First-principles data

Compound; Symmetry; Method; Volume [Å³/atom]; measured
Fe4Cu2PtNi; Amm2; GGA-PBEsol; 11.8; -
BiSb3Te6; Cm; PET-OMAD-S+D3(BJ) (machine-learned potential); 30.1; -
SnSSe; P3m1; PBE+D3(BJ); 24.0; -
MgCd2ZnTeSe3; P1; MACE-MPA-0 (machine-learned potential); 29.2; -
Ba2ZrSnO6; P4/mmm; GGA-PBEsol; 14.4; -
Ca3NSb; Pm-3m; GGA-PBE; 23.1; volume = 22.87 Å³/atom (diffraction)
awaruite (Ni3Fe); -; EAM (force field); 11.1; volume = 11.14 Å³/atom (diffraction)
Ga4TeSeS2; Pm; SevenNet-l3i5 (machine-learned potential); 27.0; -
LaYRe4Si2C2; Amm2; GGA-PBE; 16.1; -
PbCdTe2; P63mc; rVV10; 37.5; -
Ga2AlP3; Imm2; GFN1-xTB (tight binding); 22.1; -
Nb2CN; Imm2; MACE-MPA-0 (machine-learned potential); 11.3; -
ScNbO4; Cmc21; GGA-PBE; 13.1; -
MgCaO2; R-3m; GGA-PBEsol; 11.4; -
Sn3PbSe2S2; P4/mmm; vdW-DF2; 30.8; -
B2AsSb; R3m; PET-OMat-S (machine-learned potential); 16.2; -
Cd2PbO4; I4/mmm; GGA-PBE; 15.2; -
Na4PdAu3Pb4; C222; GGA-PBEsol; 23.4; -
Pd3CuSn4; P-3m1; r2SCAN+D3(BJ)-ATM; 19.5; -
Ni2InSb; Pmn21; SevenNet-0 (machine-learned potential); 16.6; -
Zr3TaC4; Pm-3m; r2SCAN+D3(BJ)-ATM; 12.4; -
InGaAlP3; Imm2; SevenNet-l3i5 (machine-learned potential); 22.7; -
ordered Cd0.5Hg0.5Br2; C2/m; PET-OMAD-S+D3(BJ) (machine-learned potential); 27.1; -
Na2PdI2Br4; I4/mmm; rev-vdW-DF2; 32.0; -
Ge; -; GFN1-xTB (tight binding); 24.4; volume = 22.63 Å³/atom (298 K, diffraction)
cubic diamond (C); -; r²SCAN; 5.7; volume = 5.67 Å³/atom (313 K, diffraction)
Sr3CdFe2O6; C2/m; vdW-DF-cx; 13.9; -
Si2CGe; Cm; GGA-PBE; 15.3; -
C40 CrSi2; P6222; r²SCAN; 11.6; volume = 12.02 Å³/atom (diffraction)
PbSnSSe; R3m; GGA-PBEsol; 25.9; -
NbC; F-43m; SevenNet-l3i5 (machine-learned potential); 14.4; NbC (Fm-3m): volume = 11.16 Å³/atom (diffraction)
SnPb5Cd2Se2Te6; Fmmm; GGA-PBEsol; 30.1; -